LDA gives AgInTe2 in I-42d a volume of 32 Å³/atom. In the lab, it shows a volume of 33.02 Å³/atom (diffraction).

PBE predicts that Ge3NbSe8 in Pm-3m (at 4.5 GPa) has a density of states within about 0.4 eV of the Fermi level of 0.623 states/eV per atom.

PBE predicts that Zr3N2 in R-3m has a volume of 15 Å³/atom.

PBE predicts that beta-Sn3N4 (+1.5% uniaxial strain along [0001], other dimensions held) has a mean distance to the nearest neighbour of 2.060 Å, a shortest distance from Sn to its first shell of neighbours of 2.053 Å and a longest distance from Sn to its first shell of neighbours of 2.082 Å.

GLLB-SC gives an isolated sheet of Hf6S10TeSe (+3% biaxial strain in its plane) a theoretical band gap of 2.0 eV.

r2SCAN predicts that face-centered cubic Ag has an elastic constant C44 of 45.84 GPa, a Poisson's ratio (Hill average) of 0.369, a longitudinal speed of sound in a polycrystal of 3.736 km/s, a transverse speed of sound in a polycrystal of 1.702 km/s and an elastic Debye temperature of 220.8 K. As measured, it has a C44 of 45.3 GPa (single crystal, 298 K), a Poisson's ratio of 0.37 (fcc, annealed), a longitudinal speed of sound of 3.65 km/s (298 K), a transverse speed of sound of 1.66 km/s (polycrystal) and a Debye temperature of 215 K (representative value).

r2SCAN predicts that YAlO3 in I4/mcm has a theoretical band gap of 4.3 eV.

PBEsol predicts that WC-type TaN (-1% biaxial strain in the (0001) plane) has a strain normal to the (0001) plane of 0.391 %.

PBE gives NiAs2 in C2/c (+3% uniaxial strain along [001], other dimensions held) a lowest optical phonon at the zone centre (negative if imaginary) of -73.91 cm⁻¹.

GW (G0W0 from PBE) gives cubic perovskite AgTaO3 (on the lattice of KTaO3) a theoretical band gap of 2.5 eV.

SevenNet-l3i5 (machine-learned potential) predicts that Pd5PbSi in R3m has a volume of 17 Å³/atom.

PBEsol predicts that a sheet of Zr2TaNbS4Se4 (-0.75% biaxial strain in its plane) (remark: doubtful) has a work function of 5.3 eV.

LDA gives SiGeO4 in P6_3mc a theoretical smallest direct gap of 3.915 eV.

PET-OMAD-S (machine-learned potential) predicts that CSi3 in Pmma has a volume of 15 Å³/atom.

PBE predicts that PdAu3Sn2 in C2/m (+1.5% biaxial strain in the (001) plane) has a volume of 21 Å³/atom.

WC gives CdZn3O4 in Cm a theoretical smallest direct gap of 0.220 eV. In the lab, CdZn3O4 (alloy, P63mc) shows a band gap of 2.46 eV (film, near-band-edge luminescence).